Task: estimate the GGA-PBEsol result for Cd$_{2}$MgSTe$_{2}$ (Cm, no. 8) (remark: doubtful).
Answer: static relative permittivity 10.1

Task: estimate the r²SCAN result for CsRbP$_{2}$F$_{8}$ (C2, no. 5) (keeping the CsRbAs$_{2}$F$_{8}$ lattice).
Answer: static relative permittivity 8.0

Q: What does DFT-LDA give for HgMg$_{3}$Se$_{4}$ (Amm2, no. 38) (remark: doubtful)?
A: The static relative permittivity is 9.7.

Q: What does r²SCAN give for alpha-gallium(III) oxide (+4.5% uniaxial deformation along [1$\bar{1}$00], cell otherwise fixed)?
A: The static relative permittivity is 17.0.
In the lab, Ga2O3 (alpha, corundum, R-3c) shows a static permittivity of 12.14 (film, in the basal plane, 300 K, infrared ellipsometry with LST relation).

Task: estimate the GGA-PBEsol result for Mg$_{3}$Zn$_{2}$Se$_{5}$ (I$\bar{4}$m2, no. 119).
Answer: static relative permittivity 8.4

Task: estimate the r²SCAN+D3(BJ)-ATM result for ZnAl$_{2}$HfO$_{6}$ (R3, no. 146).
Answer: static relative permittivity 14.6

Task: estimate the r²SCAN result for SrHOI (P6$_{3}$mc, no. 186).
Answer: static relative permittivity 6.8

Task: estimate the GGA-PBEsol result for Ga2SSe2 (Imm2).
Answer: static relative permittivity 11.1

Q: What does GGA-PBEsol give for akimotoite (magnesium metasilicate) (uniaxially strained by +1.5% along [1$\bar{1}$00])?
A: The static relative permittivity is 9.9.
In experiments on unstrained MgSiO3 (phase not stated), the static permittivity is 6 (ceramic, at 1 MHz).

Task: estimate the r²SCAN result for Mg$_{4}$SeTe$_{3}$ (I$\bar{4}$2m, no. 121) (under biaxial strain of +1.6% in the (001) plane).
Answer: static relative permittivity 7.3

Q: What does r²SCAN give for MgInAlSe$_{4}$ (I$\bar{4}$, no. 82)?
A: The static relative permittivity is 8.2.

Q: What does r²SCAN give for calcium peroxide (Pa$\bar{3}$, no. 205)?
A: The static relative permittivity is 9.5.

Task: estimate the r²SCAN result for Sr$_{2}$AlAsO$_{6}$ (Fm$\bar{3}$m, no. 225) (+2% uniaxial deformation along [111], cell otherwise fixed).
Answer: static relative permittivity 19.1

Task: estimate the r²SCAN result for Na2HfO3 (C2/c).
Answer: static relative permittivity 6.8

Task: estimate the r²SCAN result for LuMgNO (P4/mmm, no. 123) (under biaxial strain of +2% in the (110) plane) (remark: doubtful).
Answer: static relative permittivity 124.3

Q: What does GGA-PBEsol give for CaMg$_{2}$Se$_{2}$S (Imm2, no. 44)?
A: The static relative permittivity is 29.6.